Computed values

| formula | space group | system | method | remark | result | measured |
|---|---|---|---|---|---|---|
| Ag3CuO6 (silver copper oxide) | P1 | - | r2SCAN+U with the gap of HSE06, with independent particles | - | film extinction coefficient at 365 nm 2.03; 365 nm refractive index (RI) of the film 3.81 | - |
| TaMo3 intermetallic | Fm-3m | - | r²SCAN | - | mass density 12.07 g/cm3; energy above the convex hull of competing phases 19 meV/atom; cohesive energy Ec 6.33 eV per atom; N(EF) 0.50 per eV per atom | - |
| LiSr2AlSi2 | Ibam | - | GGA-PBEsol | - | shear modulus G 33 GPa; tensile modulus 79 GPa | - |
| CuMoO4 (copper molybdenum oxide) | P21/c | - | r2SCAN+U | - | average volume per atom 16.1 Å³ per atom | CuMoO4 (P-1): volume 12.68 Å³/atom (diffraction) |
| Ga2AlP3 (gallium aluminum phosphide) | Pmma | - | r²SCAN | - | bulk modulus B 83 GPa | - |
| GaAlN2 | R3m | (01-15) surface | r²SCAN | may be polar | surface formation energy 2.84 J/m2 | - |
| Cu2AgSi3P3S3 | P31m | - | r²SCAN | - | mass density 3.80 g/cm3; energy above the convex hull of competing phases 53 meV/atom; cohesive energy Ec 4.00 eV per atom | - |
| α-AgGaO2 | - | carriers: holes, per-atom: 0.1 | r²SCAN | - | superconducting critical temperature Tc at a hole concentration of 0.1 per atom in r2SCAN 0.0 K; r2SCAN-based critical temperature for superconductivity in anisotropic theory under p-type doping of 0.1 holes per atom 0.0 K; r2SCAN electron-phonon coupling constant λ at a doping of 0.1 holes per atom 0.21; logarithmic average phonon frequency ω_log at 0.1 holes per atom in r2SCAN 29.4 meV | - |